{"formula": "ordered In0.2Al0.4Ga0.4Sb0.6As0.4", "sg": "No. 8", "xc": "SevenNet-l3i5 (machine-learned potential)", "shear modulus (VRH average) [GPa]": 20.54, "aggregate Young's modulus Y (VRH) [GPa]": 53.88, "ν (Hill average)": 0.311, "Vickers hardness (empirical model) [GPa]": 3.102, "polycrystalline longitudinal elastic wave velocity v_l [km s⁻¹]": 3.954, "S-wave velocity of the polycrystalline material [km s⁻¹]": 2.069}
{"formula": "PtHfO4", "sg": "No. 65", "case": "started as Cmmm", "xc": "RPA@r²SCAN", "formation energy per atom [eV atom⁻¹]": -2.1}
{"formula": "KO3Br", "sg": "No. 11", "expt.": "KO3Br (R3m): formation enthalpy -86 kcal/mol, or -0.746 eV/atom (single crystal, 298 K)", "xc": "DFT-PBEsol", "remark": "doubtful", "formation energy per atom [eV atom⁻¹]": -0.8}
{"formula": "C2Cl4N3P", "sg": "No. 63", "case": "-2% uniaxial strain along [001]", "xc": "PET-OMat-S+D3(BJ) (machine-learned potential)", "cell volume per atom [Å^3/atom]": 19}
{"formula": "Ca6SnSiNF", "sg": "F-43m", "xc": "r²SCAN+SOC", "formation energy per atom [eV atom⁻¹]": -1.3}
{"formula": "HfCr4Al3", "sg": "P4/mmm", "xc": "DFT (r2SCAN)", "net magnetization [Bohr magnetons per atom]": 1.3}
{"formula": "Pt7In", "sg": "Fm-3m", "xc": "LAK", "remark": "doubtful: it includes the strain energy of another functional's geometry", "formation energy per atom [eV atom⁻¹]": -0.2}
{"formula": "GaCu2Mn", "sg": "No. 123", "xc": "mTASK", "average DOS within approximately ±0.4 eV of the Fermi level [states/eV per atom]": 0.284, "highest spin magnetic moment among all atomic sites [μB]": 3.880}
{"formula": "MnCrV8", "sg": "No. 12", "xc": "DFT-PBEsol", "bulk modulus B [GPa]": 215}
{"formula": "C6H6N2O2Te", "sg": "No. 2", "case": "+1% biaxial strain in the (001) plane", "xc": "rVV10", "m_e* [m_0]": 2.03}
{"formula": "IrTiSi", "sg": "No. 62", "case": "+1% uniaxial strain along [001]", "xc": "MGGAC", "average DOS within approximately ±0.4 eV of the Fermi level [states/eV per atom]": 0.602}
{"formula": "Ni3PtCo2", "sg": "No. 156", "case": "-3.6% biaxial strain in the (0001) plane, other dimensions held", "xc": "TASK", "net magnetization [Bohr magnetons per atom]": 1.0}
{"formula": "AuSnSb", "sg": "P-43m", "xc": "r²SCAN+D3(BJ)", "remark": "doubtful: it includes the strain energy of another functional's geometry", "formation energy per atom [eV atom⁻¹]": 0.0}
{"formula": "Sc2MnAuC", "sg": "P4/mmm", "xc": "HSE03", "remark": "not the ground state", "average DOS within approximately ±0.2 eV of the Fermi level [states/eV per atom]": 0.282, "electron spin polarization in an energy window around E_F [%]": 40.58}
{"formula": "C8H7BrO2", "sg": "No. 2", "case": "at 2 GPa", "expt.": "C8H7BrO2 (P-1) at ambient pressure: volume 10.70 Å³/atom (173 K, diffraction)", "xc": "HSE06+D3(BJ)", "cell volume per atom [Å^3/atom]": 9}
{"formula": "InNi4U", "sg": "No. 216", "xc": "DFT-PBEsol", "average DOS within approximately ±0.2 eV of the Fermi level [states/eV per atom]": 1.450, "highest spin magnetic moment among all atomic sites [μB]": 0.026, "electron spin polarization in an energy window around E_F [%]": 25.19}